Pt₄Pd (space group C2/m, No. 12), (100) surface, 12.0 Å film; PBEsol; average nearest-neighbour interatomic distance: 2.683 angstrom; vertical distance between the film's topmost and bottommost nuclei: 10.76 angstrom; smallest interatomic separation: 2.654 angstrom
ditantalum pentoxide (space group Cmmm, No. 65); PBEsol; lattice constant a: 3.845 angstrom; b: 13.02 angstrom; unit-cell edge length c: 3.865 angstrom; calculated density: 7.585 g/cm³; average nearest-neighbour interatomic distance: 1.936 angstrom; smallest interatomic separation: 1.903 angstrom; vs experiment: Ta2O5 (phase not stated): density = 8.2 g/cm³ (given as specific gravity)
InBP₂, (11-20) film, about 7 Å thick (on the ordered crystal's own axes), with N for the outermost P; PBE; EA: 3.80 eV
InGa₂P₃ (space group Cm, No. 8); HSE06; calculated band gap: 2.00 eV
W₄Se₅Te₃ (space group P3m1, No. 156), gallium at the tungsten position (site 2 of 4), 1 in 12; PBE+D3(BJ); substitution energy E_sub: 2.73 eV
Si₅GeN₈ (space group Pm, No. 6), neutral nitrogen vacancy (site 2 of 8), 28-atom cell; HSE06@PBE; calculated largest gap near E_F: 2.098 eV; calculated gap between the highest occupied and lowest unoccupied levels: 1.568 eV; net spin magnetic moment per cell: 1 μ_B; largest local spin magnetic moment μ_spin: 0.214 μ_B
FePt2Hg (space group P4/mmm); LDA (remark: doubtful: it includes the strain energy of another functional's geometry); E_f: -0.14 eV/atom
germanium (space group Ia3̄, No. 206); Tersoff (force field); atomic volume: 21.0 Å³/atom; vs experiment: Ge (Fd-3m): volume = 22.64 Å³/atom (298 K, diffraction)
Ni3Cu3Al2 (space group P-4m2); PBEsol; lattice constant a: 3.653 angstrom; unit-cell edge length c: 6.818 angstrom
HfRh3 (space group Pm-3m), neutral Hf-on-Rh antisite, 32-atom cell, Hf-rich; PBEsol; defect formation energy: -0.94 eV
BaPSe3 (space group P21/c), (010) surface, 4.1 Å film; MACE-MPA-0+D3(BJ) (machine-learned potential); specific surface energy: 0.53 J m-2
lithium fluoride (space group I4/mmm, No. 139), neutral hydrogen interstitial, under +0.5% of biaxial strain in the (001) plane, 32-atom cell; PBE; net spin magnetic moment per cell: 1 μ_B; largest local spin magnetic moment μ_spin: 0.542 μ_B
4H-stannic sulfide, selenium at the sulfur position (site 1 of 2), 1 in 16; HSEsol; calculated largest gap near E_F: 1.722 eV; calculated gap between the highest occupied and lowest unoccupied levels: 1.722 eV; vs experiment: undoped SnS2 (4-layer polytype, P63mc): band gap = 2.22 eV (optical absorption)
Al₂B₃P₅ (space group Cm, No. 8), (010) surface, 3.4 Å film; PBEsol; average nearest-neighbour interatomic distance: 1.963 angstrom; vertical distance between the film's topmost and bottommost nuclei: 3.179 angstrom; smallest interatomic separation: 1.867 angstrom
ScAg, (110) film, about 12 Å thick, with Cd for the outermost Sc; PBEsol; WF: 4.12 eV
GaSn (space group P6₃/mmc, No. 194), (101̄0) surface, 15.3 Å film; PBE; specific surface energy: 0.40 J m-2